crystal  space group  case  theory  remark  calculated band gap [eV]  experiment
NaFeO₂  Pna2₁  -  PBE+U  -  2.89  -
tetragonal TlS  I4/mcm  -  r²SCAN  -  0.83  band gap = 0.96 eV (single crystal, thermal gap from intrinsic conductivity normal to the cleavage plane)
K₄Ge(P₂S₆)₂  C2/c  geometry from r2SCAN plus rVV10 nonlocal correlation  DD-r2SCANH with spin-orbit coupling  -  4.01  K4Ge(P2S6)2 (monoclinic): band gap = 3.0 eV (single crystal)
cubic RbBH₄  F4̄3m  -  LAK  -  6.22  -
1:2 ordered perovskite Ba₃MgTa₂O₉  -  -  HSE06  -  4.91  -
Tl₃TaS₄  I4̄3m  geometry from r2SCAN plus rVV10 nonlocal correlation  G0W0 from r2SCAN  -  3.65  band gap = 2.7 eV (optical absorption edge)
marcasite-type OsP₂  -  -  HSE06+D3  -  1.46  optical gap = 1.2 eV (ceramic, 298 K, diffuse reflectance)
CeMoO₄Cl  Pc  -  revPBE  -  0.20  -
TlGaTe₂  I4/mcm  -  r2SCANh  -  1.27  band gap = 1.2 eV (indirect)
marcasite FeTe2  Pnnm  on the r2SCAN structure  HSE06 with spin-orbit coupling  -  1.09  band gap = 0.92 eV (marcasite, polycrystal, thermal gap, from data above 600 K)
cubic Gd₂O₃  -  -  revPBE+D3  -  3.25  band gap = 5.2 eV
ZrSe₃  P2₁/m  -  r²SCAN  -  0.79  band gap = 1.1 eV (single crystal, 295 K, optical absorption)
Zn₃P₂S₈  P4̄n2  at the r2SCAN geometry  r2SCAN0  -  4.38  band gap = 3.12 eV (optical)
Sn₂P₂Se₆  P2₁/c  geometry from r2SCAN plus rVV10 nonlocal correlation  evGW0  -  2.06  band gap = 1.73 eV (single crystal)
Tl2O3  Ia-3  -  HSE06+D3  -  0.38  band gap = 1.6 eV (avicennite)
AuTeI  P2₁/c  geometry from r2SCAN plus rVV10 nonlocal correlation  CAM-B3LYP  -  3.54  optical gap = 0.9 eV (approximate value, spectral reflectance)
La4InSbS9  P41212  on the r2SCAN structure  r2SCANh  -  3.26  optical gap = 2.07 eV
chalcopyrite AgInSe2  I-42d  -  PBE+D3  -  0.00  band gap = 1.24 eV (chalcopyrite)
NaAsS₂  P2₁/c  -  r2SCAN+D4  -  1.56  band gap = 2.23 eV
Tl₄Ta₂S₁₁  P1̄  geometry from r2SCAN plus rVV10 nonlocal correlation  r2SCANh  -  2.15  -
K₃Nb₂AsSe₁₁  Cc  -  revPBE  -  1.27  -
MnGeP₂ chalcopyrite  -  at the r2SCAN geometry  PBEsol with its own U and V  -  1.35  -
Ba₃Ho₂P₄S₁₆  Pbcn  at the r2SCAN geometry  PBE0  4f levels left out  4.13  -
Pb₄FeSb₆S₁₄  P2₁/c  -  optB86b-vdW  -  0.32  -
HoVO₄  I4₁/amd  -  PBE0  4f levels left out  5.35  band gap = 3.79 eV (optical absorption)
PrLuSe3  Cmcm  on the r2SCAN+rVV10 structure  CAM-B3LYP  4f levels left out  3.70  band gap = 1.56 eV (powder, diffuse reflectance)
GaSb-I  -  -  B3LYP  -  0.37  band gap = 0.81 eV (zincblende, 4 K)
monoclinic SrAl₂O₄  -  at the r2SCAN geometry  B3LYP  -  6.35  optical gap = 6.5 eV (onset of fundamental absorption in VUV spectra)
ZrGeO4  I41/a  -  r²SCAN  -  4.54  -
In₄(P₂S₆)₃  P2₁/c  geometry from r2SCAN plus rVV10 nonlocal correlation  G0W0 from HSE06  -  3.13  -
perovskite BaZrS₃  -  geometry from r2SCAN plus rVV10 nonlocal correlation  r2SCAN0  -  2.69  band gap = 1.81 eV (distorted perovskite, ceramic, 300 K, photoluminescence)
Ca2CuO3  Immm  -  HSE06  -  3.35  band gap = 1.7 eV (electron spectroscopy)